{"formula": "C2Na2Pd", "sg": "P-3m1, trigonal", "xc": "DFT-LDA", "calculated min. direct gap [eV]": 0.752, "observed": "smallest direct gap 2.09 eV (powder, diffuse reflectance)"}
{"formula": "ordered In0.5Al0.5GaO3", "sg": "R3, rhombohedral", "case": "uniaxial strain ε = +3% along [1-100]", "xc": "PET-MAD-S 1.6+D3(BJ) (machine-learned potential)", "atomic volume [A^3/atom]": 10.1}
{"formula": "CsCl-type AgLi", "sg": "Pm-3m, cubic", "xc": "revPBE+D3(BJ)", "bulk modulus K [GPa]": 63}
{"formula": "ordered Ge0.25Si0.75", "sg": "P-3m1, trigonal", "xc": "GGA-PBE", "m_h* (harmonic average over directions) [m₀]": 0.195}
{"formula": "CrN2Ru", "sg": "P3m1, trigonal", "xc": "PET-OMat-S (machine-learned potential)", "bulk modulus K [GPa]": 209}
{"formula": "ordered Sn0.5Ge0.5Se0.25Te0.75", "sg": "Cm, monoclinic", "xc": "GGA-PBE", "minimum first-shell coordination distance d_min of Te [Å]": 2.867, "longest Te bond length in the first coordination shell [Å]": 3.377}
{"formula": "NbS2", "case": "sheet", "xc": "GGA-PBE", "length of lattice vector a [Å]": 3.345, "mean nearest-neighbor separation [Å]": 2.483, "thickness between the outermost atoms [Å]": 3.123}
{"formula": "CMn2Ta3", "sg": "P4132, cubic", "xc": "GGA-PBE", "length of lattice vector a [Å]": 7.000}
{"formula": "9R Li", "xc": "GGA-PBEsol", "atomic volume [A^3/atom]": 20.2, "observed": "volume 21.06 Å³/atom (20 K, diffraction)"}
{"formula": "Al3AsPSb", "sg": "Cm, monoclinic", "xc": "GGA-PBEsol", "lowest optical phonon frequency at Γ (imaginary shown as negative) [cm^-1]": 72.92}
{"formula": "Al2MgO4 spinel", "xc": "r²SCAN", "atomic volume [A^3/atom]": 9.4, "observed": "volume 9.87 Å³/atom (diffraction)"}
{"formula": "ordered Mg0.5Zn0.5O", "sg": "R-3m, rhombohedral", "case": "biaxially strained by -1.5% in the (0001) plane", "xc": "GGA-PBE", "calculated band gap [eV]": 2.53, "observed": "Mg0.5Zn0.5O (alloy): band gap 4.5 eV (film)"}
{"formula": "AlNaPt3", "sg": "P6/mmm, hexagonal", "xc": "r²SCAN", "ΔH_f [eV per atom]": -0.66}
{"formula": "CdCl2", "case": "2D sheet", "xc": "WC", "remark": "doubtful", "m_h* (harmonic average over directions) [m₀]": 1.070}
{"formula": "As3GaIn2", "sg": "P3m1, trigonal", "xc": "HSE", "calculated min. direct gap [eV]": 0.425}
{"formula": "ordered Ca0.5Sr0.5SnO3", "sg": "P4/mmm, tetragonal", "xc": "AM05", "remark": "doubtful", "m_h* (harmonic average over directions) [m₀]": 1.031}